DFT results

We ran r2SCAN meta-GGA on hexagonal CaRbCO3F (#187) and found that its volume per atom is 15.0 Å³ per atom. Measurements on CaRbCO3F (P-62m) find a volume of 15.51 Å³/atom (293 K, diffraction).